First-principles data

* ZnBa₃O₄ (No. 38): HSE calculated electronic band gap 2.8 eV
* Ni₁₂FeMn₃ (No. 229): MACE-MPA-0 (machine-learned potential) Voigt–Reuss–Hill shear modulus 99.63 GPa, VRH-averaged elastic modulus E 255.7 GPa, elastic stiffness coefficient c11 287.4 GPa, elastic stiffness coefficient c12 151.5 GPa, elastic stiffness coefficient c44 128.8 GPa, Hill-averaged Poisson ratio 0.283
* γ′-Co₃Al: HSE total magnetic moment per atom 1.1 μB/atom
* Zn₂Ta₂C (No. 166): r²SCAN crystallographic density Dx 11.52 g/cm³, average nearest-neighbor distance 2.393 Å, lattice constant a 3.030 Å, average distance from the Zn site to its 13 nearest neighbors 2.959 Å
* SnMgAs₂ (No. 8): PET-MAD-S 1.6 (machine-learned potential) volume 28 Å3/atom
* Si₂HCl₅ (No. 14): rVV10 (remark: without LO-TO splitting) top zone-centre optical mode 2207 1/cm
* cubic BaZrO3 (Pm-3m), -1% biaxial strain in the (110) plane: GGA-PBEsol (remark: without LO-TO splitting) top zone-centre optical mode 534 1/cm [observed: unstrained BaZrO3 (cubic perovskite, Pm-3m): highest zone-centre phonon = 516 cm⁻¹ (single crystal, infrared reflectivity with Kramers-Kronig analysis)]
* InMnRh2 (P4/mmm): GGA-PBEsol crystallographic density Dx 10.48 g/cm³, average nearest-neighbor distance 2.684 Å, lattice constant a 4.338 Å, c 3.163 Å, average distance from the In site to its 8 nearest neighbors 2.684 Å
* Ca₆SO₂I₆ (No. 162): r²SCAN+D3(BJ)-ATM harmonic mean of the directional hole effective masses 0.605 m_0
* GaInLa (No. 194): WC electronic DOS in a window of about ±0.2 eV centered on the Fermi energy 0.595 states/eV per atom
* GaZn₂AgTe₄ (No. 121): SevenNet-0 (machine-learned potential) Voigt–Reuss–Hill shear modulus 12.72 GPa, VRH-averaged elastic modulus E 34.45 GPa, elastic stiffness coefficient c11 51.34 GPa, elastic stiffness coefficient c12 34.21 GPa, elastic stiffness coefficient c13 33.73 GPa, elastic stiffness coefficient c33 48.60 GPa
* HgBaSb₂ (No. 129): GGA-PBEsol calculated electronic band gap 0.0 eV
* PdNbTa (No. 129): SCAN+rVV10 (remark: doubtful: it includes the strain energy of another functional's geometry) formation enthalpy -0.3 eV per atom
* Ti8Ru3Cu5 (P4mm): MACE-MPA-0 (machine-learned potential) Voigt–Reuss–Hill shear modulus 51.12 GPa, VRH-averaged elastic modulus E 136.9 GPa, elastic stiffness coefficient c11 241.8 GPa, elastic stiffness coefficient c12 69.94 GPa, elastic stiffness coefficient c13 120.0 GPa, elastic stiffness coefficient c33 172.7 GPa
* Pd3Ni5 (P4/mmm): GGA-PBEsol electronic DOS in a window of about ±0.2 eV centered on the Fermi energy 1.616 states/eV per atom, spin polarization near EF -75.21 %, largest local magnetic moment (spin contribution) 0.749 Bohr magnetons, E_MAE (easy axis > 0) 0.009 meV/atom, MAE per unit volume (positive for easy-axis anisotropy) 0.117 MJ/m³, μ_orb of the most magnetic element 0.065 Bohr magnetons
* Sc2TaNbO8 (Pnc2), at 12 GPa: HSE calculated Eg^dir 4.745 eV
* C₁₀H₁₂N₂O₄ (No. 2): HSE06+BSE lowest direct exciton binding energy 1.880 eV, lowest optically allowed excitonic transition energy 4.440 eV, refractive index at 589 nm including excitonic effects 1.815
* Al₅Mn₂Mg (No. 139): SevenNet-0 (machine-learned potential) volume 15 Å3/atom
* AlGa₂As₂P (No. 156): GAM transverse elastic wave velocity in the polycrystal 3.279 km/s, elastic Debye temperature θD 378.8 K
* C₆H₁₈AlCl₃N₂ (No. 62), uniaxial strain ε = +2% along [100]: B1WC calculated Eg^dir 7.364 eV
* PtPdSe3S (P1): r²SCAN+D3(BJ) (remark: doubtful: the cells may differ in a second way, such as a distortion that only some of them made, so their differences needn't come from the stated change) calculated electronic band gap 0.1 eV
* YSi₃ (No. 221): GGA-PBEsol electronic DOS in a window of about ±0.4 eV centered on the Fermi energy 0.424 states/eV per atom, Voigt–Reuss–Hill shear modulus 54.87 GPa, VRH-averaged elastic modulus E 137.6 GPa, Hill-averaged Poisson ratio 0.254, aggregate compressional wave velocity VP 6.292 km/s, transverse elastic wave velocity in the polycrystal 3.615 km/s
* SnCdCu₂S₃Se (No. 9): PET-OMAD-S (machine-learned potential) Voigt–Reuss–Hill shear modulus 16.86 GPa, VRH-averaged elastic modulus E 46.40 GPa, Γ-point frequency of the computational cell's topmost phonon branch 318.8 1/cm, energy measured from that of the Cm ordering with an unlike-pair fraction of 67% 70.34 meV/atom, Hill-averaged Poisson ratio 0.376, aggregate compressional wave velocity VP 4.058 km/s
* Ga₂Cr (No. 191): OFR2 volume 15 Å3/atom
* Ni₄HfMg (No. 216), -3.6% (001) biaxial strain: LAK electronic DOS in a window of about ±0.2 eV centered on the Fermi energy 0.630 states/eV per atom
* CuAg₂F₄ (No. 64), +0.5% (001) biaxial strain: PBEsol+U+D3(BJ) largest local magnetic moment (spin contribution) 0.725 Bohr magnetons
* SnGeO3 (R-3): HSE calculated Eg^dir 3.925 eV
* WNb₂TaS₈ (No. 187): r²SCAN+rVV10 electronic DOS in a window of about ±0.4 eV centered on the Fermi energy 0.506 states/eV per atom
* SnGeBi4Se8, sheet: MACE-MPA-0 (machine-learned potential) formation enthalpy -0.4 eV per atom
* Sn₂Ti₅HfO (No. 8): HSE (remark: doubtful: it includes the strain energy of another functional's geometry) formation enthalpy -0.9 eV per atom
* USbAsO₆, 2D form, biaxial strain ε∥ = +2%: r²SCAN (remark: doubtful) electron affinity χ 4.3 eV
* PbHgMg₄Se₄Te₂ (No. 8), (010) biaxial strain, ε∥ = +3%, ε⊥ = 0: HSE calculated electronic band gap 1.6 eV